First-principles data

Task: estimate the r2SCAN result for Ba₃RhIn₂ in C2/c.
Answer: orbital-resolved DOS at E_F for Ba 5d (eV⁻¹ per Ba atom) 0.56, orbital-resolved DOS at E_F for Rh 4d (eV⁻¹ per Rh atom) 0.41, orbital-resolved DOS at E_F for In 5s (eV⁻¹ per In atom) 0.013 and orbital-resolved DOS at E_F for In 5p (eV⁻¹ per In atom) 0.63

Q: What does r2SCAN give for HfRuPdGa in I-4m2?
A: The V_zz at the Hf nucleus is -1.94 ×10²¹ V/m², the Hf-site field-gradient asymmetry parameter is 0.00, the Hf NQCC (absolute value) is 158 MHz, the highest Hf NQR frequency is 33.8 MHz, the V_zz at the Ru nucleus is 2.53 ×10²¹ V/m² and the Ru-site field-gradient asymmetry parameter is 0.00.

Task: estimate the r²SCAN+U result for Sr₄Y₂Cu₄Fe₂O₁₅ in Fmmm.
Answer: modulus of elasticity in shear 67.5 GPa, Young's modulus of elasticity 174 GPa, Poisson ratio 0.29, density ρ 5.74 g/cm^3, inverse volume compressibility 137 GPa and universal elastic anisotropy (A_U) 0.47

Q: What does r²SCAN with spin–orbit coupling give for C₂₂H₂₈N₂O₄ in P-1?
A: The magnitude of the valence-band spin splitting is 0.00 meV, the valence-band spin-splitting constant is 0.00 eV Å, the SOC-induced conduction-band spin splitting is 0.00 meV and the linear spin-splitting coefficient of the conduction band is 0.00 eV Å.

Task: estimate the HSE06 result for CoPO4 in Pna21.
Answer: maximum magnitude of the atomic-sphere moment μ(Co) 2.98 μ_B and maximum magnitude of the atomic-sphere moment μ(O) 0.13 μ_B
Experiment gives CoPO4 (Pnma) an ordered moment of 3.1 μB (for Co, neutron powder diffraction).

Task: estimate the r²SCAN+rVV10 result for Sc4AsTe4 in C2/m.
Answer: R(450 nm) 34 %, R(550 nm) 39 %, R(633 nm) 38 % and R(650 nm) 37 %

Task: estimate the r²SCAN+rVV10 result for C19H20O in Cmc21.
Answer: avg. Bader vol. (C) 10.1 Å^3, avg. Bader vol. (H) 6.8 Å^3 and avg. Bader vol. (O) 17.7 Å^3

Task: estimate the r²SCAN+rVV10 result for Cs₂RuCl₄F₂ in I4/mmm.
Answer: V/N 27.1 Å3/atom

Q: What does r²SCAN+rVV10 give for Na₃Dy₃SnSe₈ in R-3m (remark: 4f levels left out)?
A: The calculated bandgap energy is 0.38 eV.

Task: estimate the r2SCAN result for ScMgZrZn in P4mm.
Answer: bulk resistivity times mean free path along the axis where the product is largest 28.2 ×10⁻¹⁶ Ω m² and spin polarization of the current -6 %

Task: estimate the r2SCAN result for LaRh₂Zn₃ in P6/mmm.
Answer: ⟨q_Bader⟩(La) 1.48 e, ⟨q_Bader⟩(Rh) -0.81 e and ⟨q_Bader⟩(Zn) 0.04 e

Task: estimate the r2SCAN result for Zr₂Mo in Cmcm.
Answer: bulk resistivity times mean free path along the axis where the product is largest 15.7 ×10⁻¹⁶ Ω m²

Task: estimate the r²SCAN+U result for CaW(PO₄)₂ in C2/m.
Answer: avg. Bader vol. (Ca) 12.6 Å^3, avg. Bader vol. (W) 11.2 Å^3, avg. Bader vol. (P) 2.8 Å^3 and avg. Bader vol. (O) 15.2 Å^3

Task: estimate the r²SCAN+rVV10 result for CaLa₃Y₃Se₈ in R-3m.
Answer: R(450 nm) 12 %, R(550 nm) 10 %, R(633 nm) 11 % and R(650 nm) 11 %

Q: What does r²SCAN+U give for MgTi₃O₆ in R-3?
A: The second-order elastic constant C15 is -1.1 GPa.

Task: estimate the r²SCAN+rVV10 result for RbBiGeS4 in P21/c.
Answer: electron effective mass at 9° from the a axis 0.38 m₀, electron effective mass along the b axis 0.50 m₀ and m_e* at 9° from the ab-plane normal 3.8 m₀

Q: What does r2SCAN give for Ta6V5Ru in Immm?
A: The modulus of elasticity in shear is 69.5 GPa, the Young's modulus of elasticity is 185 GPa, the Poisson ratio is 0.33, the density ρ is 12.6 g/cm^3, the inverse volume compressibility is 185 GPa and the universal elastic anisotropy (A_U) is 0.03.

Q: What does r2SCAN give for Na₃Sc₃GeO₈ in R-3m?
A: The average electron effective mass is 0.57 m₀.

Q: What does r2SCAN give for PdCuZnAl in F-43m?
A: The second-order elastic constant C11 is 168 GPa, the second-order elastic constant C12 is 143 GPa and the second-order elastic constant C44 is 89.8 GPa.

Task: estimate the r2SCAN result for VPd₆Au₅ in Immm.
Answer: V/N 15.9 Å3/atom

Task: estimate the r2SCAN result for Rh₂RuIrSe₈ in P2/m.
Answer: Fermi-level density of states 0.69 per eV per atom

Q: What does r2SCAN give for Sr₂Rh₃CuSn₄ in P-4m2?
A: The real part ε_1 of the complex permittivity for 633 nm light is -6.1 and the ε_2 at 633 nm is 11.

Task: estimate the r2SCAN result for Hf₂Ni₂Sn in P4/mbm.
Answer: mean imaginary dielectric constant ε₂ due to interband transitions at wavelengths of 800 to 2500 nm 32

Task: estimate the r²SCAN+rVV10 result for C₈H₉BrOS in P-1.
Answer: electron effective mass m_e* (7° off the b-axis) 0.71 m₀, m_e* at 13° from the ab-plane normal 2.8 m₀ and electron eff. mass (12° off the (100) normal) 4.6 m₀